Ag3PO4 (P-43n): theory against experiment

Density. In the lab it is 6.37 g/cm³, 6.39 g/cm³ and 6.4 g/cm³. Calculations give 6.1 g/cm³ with DFT-PBE, 6.54 g/cm³ with HSEsol, 6.39 g/cm³ with r²SCANh, 6.37 g/cm³ with DFT (r2SCAN), 6.49 g/cm³ with r²SCAN+rVV10, 6.526 g/cm³ with DFT-PBEsol and 6.22 g/cm³ with hybrid DFT (HSE06).

Volume. In the lab it is 13.68 Å³/atom (diffraction). Calculations give 13.55 Å³/atom with MS2, 13.39 Å³/atom with HSE06+D3, 13.96 Å³/atom with hybrid DFT (HSE06), 13.88 Å³/atom with MACE-MPA-0+D3(BJ) (machine-learned potential), 14.23 Å³/atom with DFT-PBE, 12.73 Å³/atom with DFT (LDA), 13.92 Å³/atom with PBE0, 14.47 Å³/atom with B3LYP, 14.55 Å³/atom with BEEF-vdW, 13.31 Å³/atom with DFT-PBEsol, 14.28 Å³/atom with LAK, 13.9 Å³/atom with optB88-vdW, 13.65 Å³/atom with vdW-DF3-opt2 and 14.36 Å³/atom with MACE-MPA-0 (machine-learned potential).

Lattice constant a. Experiment gives 6.01 Å (H2_1, diffraction). Calculations give 6.114 Å with LAK, 6.088 Å with rVV10, 5.884 Å with DFT (LDA), 6.008 Å with r²SCAN0, 6.067 Å with hybrid DFT (HSE06), 6.204 Å with BLYP, 6.14 Å with B3LYP, 6.018 Å with DFT (r2SCAN), 6.106 Å with DFT-PBE, 5.976 Å with DFT-PBEsol, 5.986 Å with r²SCAN+D3, 6.061 Å with PBE0, 5.984 Å with HSE06+D3 and 6.011 Å with revTPSS.